DFT results

When ScCu3Ga2O6 in C2/m, #12 (cell parameters taken from ScCu3In2O6) is calculated with r2SCAN meta-GGA, the computed band gap is 1.19 eV.
When CoGa3 in P4_2/mnm, #136 (ε = -1.5% along [001], all other strain components zero) is calculated with r2SCAN meta-GGA (remark: doubtful: the average over energy may be far from the value at the Fermi level itself, and can even change the other way), the DOS near EF (about ±0.4 eV) is 0.292 states/eV per atom.
We ran DFT (PBEsol) on CsCl-type MgSc (starting from the CsCl-type structure) and found that its calculated density is 2.541 g/cm^3, its average nearest-neighbor distance is 3.086 angstrom, its unit-cell edge length a is 3.564 angstrom and its closest interatomic contact involving scandium is 3.086 angstrom. Experiment gives it a = 3.594 Å (CsCl type, in two-phase alloy with 31.7 at.% Sc).
When beryllium aluminate in Pnma, #62 (shear strain of +3.38% between the [001] and [100] directions) is calculated with DFT (PBE), the electron effective mass is 0.41 m_e.
We ran DFT (PBEsol) on Ta2SiGe in Pmm2, #25 (ε = +1.5% along [010], all other strain components zero) and found that its DOS near EF (about ±0.2 eV) is 0.360 states/eV per atom, its mean carrier speed at the Fermi energy is 7.012 10⁵ m/s, its E(ε) − E(0) is 3.618 meV atom⁻¹ and its σ (uniaxial, tension positive) is 4.766 GPa.
When CsTe2O6 in R-3m, #166 is calculated with DFT (PBE), the C44 is 62.01 GPa, the ν_VRH is 0.230, the polycrystalline longitudinal sound velocity is 5.871 km s⁻¹, the aggregate shear-wave velocity VS is 3.477 km s⁻¹ and the Debye temperature ΘD from the average sound velocity is 451.3 K.
When RhPtO4 in Cmmm is calculated with vdW-DF, the DOS near EF (about ±0.2 eV) is 0.779 states/eV per atom.
We ran MS2 on SnPb9Si6 in P3m1 (remark: doubtful: it includes the strain energy of another functional's geometry) and found that its formation energy per atom is 0.55 eV/atom.
When Pt2IrIn in P4/mmm is calculated with DFT (PBEsol), the bulk modulus B is 247 GPa.
When ZrSiO4 in P4/nbm is calculated with DFT (PBEsol), the average volume per atom is 9.7 Å^3/atom. Measurements on ZrSiO4 (I41/amd) find a volume of 10.94 Å³/atom (diffraction).
We ran DFT (PBEsol) on LaBi2O4Cl in P4/mmm (on the lattice of YBi2O4Cl) and found that its direction-averaged hole mass mh (harmonic mean) is 0.835 m_e, its GH is 42.70 GPa, its Hill Young's modulus EH is 112.4 GPa, its C11 is 191.4 GPa and its C12 is 108.7 GPa.
When Ag2Sc2TeSe3 in Fmm2 (on the lattice of Ag2In2TeSe3) is calculated with DFT (PBEsol), the average nearest-neighbor distance is 2.614 angstrom and the mean bond length between the Sc site and its 4 nearest neighbours is 2.628 angstrom.
When h-boron nitride is calculated with HSE06@PBE, the computed band gap is 4.82 eV. In the lab, it shows a band gap of 6.0 eV (hexagonal).
When Na2TaNbO6 in R-3, #148 is calculated with DFT (PBE) (remark: doubtful), the electron effective mass is 0.47 m_e.
When TaOs2Al in Fm-3m (on the lattice of VOs2Al) is calculated with DFT-LDA (remark: without LO-TO splitting), the highest-frequency Γ mode without LO–TO splitting is 370 cm⁻¹.
We ran PET-OMat-S (machine-learned potential) on Si3N2P2 in P2_1/m, #11 (cell parameters taken from Ge3N2P2) (remark: without LO-TO splitting) and found that its highest-frequency Γ mode without LO–TO splitting is 857 cm⁻¹.
When CaMgF4 in Cmmm, #65 (under uniaxial strain of +3.6% in the [100] direction) is calculated with DFT (PBE), the average volume per atom is 14.0 Å^3/atom.
When Ca2TiSiO6 in P4/mmm (-0.5% uniaxial strain along [110]) is calculated with DFT (PBE) (remark: doubtful), the direction-averaged hole mass mh (harmonic mean) is 1.079 m_e.
When pyrite-type germanium dioxide is calculated with DFT (PBEsol), the average volume per atom is 8.7 Å^3/atom. When GeO2 (P42/mnm) is measured, the volume is 9.20 Å³/atom (diffraction).
We ran DFT (PBEsol) on SnSiC2 in P6_3mc, #186 and found that its formation energy per atom is 0.41 eV/atom.
We ran Stillinger-Weber (force field) on Zn2SSe in P-4m2 (P-4m2 order with 67% unlike pairs) and found that its configurational energy relative to the ordered P-4m2 structure containing 33% unlike pairs is 1.858 meV atom⁻¹.
We ran HSE06@PBE on gamma-Ge3N4 in Fd-3m (+1.5% uniaxial strain along [001]) and found that its computed direct band gap is 3.215 eV.
We ran PBE+D3(BJ) on Hf2S2SeTe in P3m1, #156 ((0001) biaxial strain, ε = +1.2%) and found that its DOS near EF (about ±0.2 eV) is 0.302 states/eV per atom, its E(ε) − E(0) is 2.582 meV atom⁻¹ and its mean in-plane normal stress in the tension-positive convention is 1.627 GPa.
We ran DFT (PBEsol) on Pb2RuSnO6 in C2/m, #12 and found that its mean bond length between the Pb site and its 5 nearest neighbours is 2.541 angstrom.
We ran r2SCAN meta-GGA on silica in P6_422, #181 and found that its average volume per atom is 13.6 Å^3/atom. Experiment gives SiO2 (P6422) a volume of 13.23 Å³/atom (diffraction).
When Au2AlBC2 in P-6m2 is calculated with rev-vdW-DF2, the DOS near EF (about ±0.2 eV) is 0.256 states/eV per atom.
When ScInO3 in P6_3/mmc, #194 (cell parameters taken from ScGaO3) is calculated with DFT (PBEsol), the computed band gap is 2.61 eV.
When In3Te2S in P-3m1 is calculated with RPBE+D3 (remark: doubtful: it includes the strain energy of another functional's geometry), the formation energy per atom is -0.39 eV/atom.
We ran DFT (PBEsol) on Ta3NbC4 in P4/mmm, #123 and found that its DOS near EF (about ±0.2 eV) is 0.336 states/eV per atom.
We ran PET-MAD-S 1.6 (machine-learned potential) on Li3Zn2Bi2 in C2/m, #12 and found that its formation energy per atom is -0.33 eV/atom.
When MgAgAs-type LuAuSn (P = 3 GPa) is calculated with PBE+SOC, the DOS near EF (about ±0.2 eV) is 0.087 states/eV per atom.
We ran DFT (PBE) on Ge3Si in R3m, #160 ((11-20) biaxial strain, ε = -1.2%) (remark: without LO-TO splitting) and found that its highest-frequency Γ mode without LO–TO splitting is 393 cm⁻¹.